Simulation summary

We ran optPBE-vdW on TiAlCu2 (P4/nmm) (on the lattice of TiNiCu2) and found that its density of states N(E) averaged over approximately EF ± 0.2 eV is 0.580 states/eV per atom.
When rhombohedral KBiSe2 (R3m) (under an applied pressure of 6 GPa) is calculated with r2SCAN, the unit-cell edge length a is 4.084 Å, the c-axis length is 22.56 Å, the density ρ is 6.209 g/cm³, the ⟨dNN⟩ is 2.952 Å, the minimum first-shell coordination distance d_min of Se is 2.893 Å and the largest Se–ligand distance in the first coordination shell is 3.163 Å.
We ran HISS+SOC on TaNbSi (Fmmm) and found that its min. optical phonon freq. at Γ (imag. as negative) is 127.4 1/cm.
When tetragonal LaCo2B2 (I4/mmm) (under an applied pressure of 3 GPa) is calculated with SG4, the V/N is 12.5 Å³/atom.
We ran GFN1-xTB (tight binding) on wurtzite GeC (P63mc) and found that its energy relative to the R3m phase is 8.01 meV atom⁻¹.
We ran HSE06 on tetragonal NbCo2Si2 (I4/mmm) and found that its V/N is 12.4 Å³/atom.
We ran r2SCAN+SOC on tetragonal BaPtCuGe2 (I-4m2) and found that its density of states N(E) averaged over approximately EF ± 0.2 eV is 0.506 states/eV per atom.
We ran HSE06 on rhombohedral ordered AlP0.6Sb0.4 (R3m) and found that its ΔEf is -0.47 eV per atom.
We ran PBEsol on CdTiTeO6 (P312) and found that its static dielectric constant is 17.6.
When CaLiAl (P-62m) is calculated with rSCAN (remark: doubtful: it includes the strain energy of another functional's geometry), the ΔEf is -0.08 eV per atom.
We ran HSE06 on trigonal Ta3Ti3CN2 (P3m1) and found that its ΔEf is -1.10 eV per atom.
When CoAlSi (P21/m) (at 3 GPa) is calculated with MS-B86bl, the density of states N(E) averaged over approximately EF ± 0.2 eV is 0.460 states/eV per atom.
We ran MS1 on 21R-SiC (R3m) and found that its V/N is 10.4 Å³/atom. Measurements on SiC (P3m1) find a volume of 10.35 Å³/atom (diffraction).
We ran PBEsol on tetragonal TiCoAgCu (P4mm) and found that its mean ρ0 × λ over crystal directions is 11.37 10⁻¹⁶ Ω m², its in-plane ρ0 × λ (⊥ c) is 9.882 10⁻¹⁶ Ω m², its out-of-plane (c-axis) ρλ product is 16.29 10⁻¹⁶ Ω m² and its Poisson's ratio νH in the Hill approximation is 0.387.
We ran r2SCAN on monoclinic CsSiH2 (C2) and found that its V/N is 27.6 Å³/atom.
We ran PET-OMat-S+D3(BJ) (machine-learned potential) on antiperovskite Mg3NBi (under an applied pressure of 20 GPa) and found that its orientation-averaged phonon thermal conductivity at 300 K is 15.05 W/(m·K) and its mean κ_lat of the monoisotopic crystal at T = 300 K is 15.90 W/(m·K).